DFT results

- Cu4MgGa2Al2O4(AsO4)4 [P1]: r²SCAN+U V/N 13.5 Å³/atom
- K2As [R-3m]: r²SCAN+rVV10 V/N 32.9 Å³/atom
- PdHg2Br8 [C2/m]: r²SCAN+rVV10 V/N 30.0 Å³/atom
- In3ZnSc4 [P4/mmm]: r2SCAN V/N 21.4 Å³/atom
- ordered CsGdTe0.5S1.5 [P3m1]: r²SCAN+rVV10 V/N 31.5 Å³/atom
- TiMnAl2 [Cmcm]: r2SCAN V/N 15.7 Å³/atom
- GaPtRhZr [I-4m2]: r2SCAN V/N 15.9 Å³/atom
- K2Mg2Nb4O13 [C2/m]: r2SCAN V/N 13.8 Å³/atom
- TaAcON2 [P1]: r2SCAN V/N 13.9 Å³/atom
- Al4Zn3Sr2Ge [P-4m2]: r2SCAN V/N 20.7 Å³/atom
- In2Sr2Ba [P4/mbm]: r2SCAN V/N 40.1 Å³/atom
- RhMo4Ta5 [P4/mmm]: r2SCAN V/N 16.5 Å³/atom
- Pa3Na4O10 [I4/mmm]: r2SCAN V/N 16.3 Å³/atom
- SnPtBaGe2 [I4mm]: r2SCAN V/N 23.5 Å³/atom
- PdRh2Ni [P4/mmm]: r2SCAN V/N 13.5 Å³/atom
- Pd9FeTi2 [P4/mmm]: r2SCAN V/N 14.7 Å³/atom
- Ru3V2Si [Cmmm]: r2SCAN V/N 13.0 Å³/atom
- Bi9I2 [P21/m]: r²SCAN+rVV10 V/N 37.1 Å³/atom [lab value: volume 36.59 Å³/atom (diffraction)]
- IrRh2Ni [I4/mmm]: r2SCAN V/N 13.1 Å³/atom
- NpAg2Na2S4 [C2/m]: r2SCAN V/N 22.3 Å³/atom
- ZrTiAu2Ge4 [P4mm]: r2SCAN V/N 17.4 Å³/atom
- MnZn2Rb3F9 [P-3m1]: r²SCAN+U V/N 14.3 Å³/atom
- Pt2CoLa8 [C2/m]: r2SCAN V/N 32.1 Å³/atom
- AlPtRuSc [Pmmm]: r2SCAN V/N 15.2 Å³/atom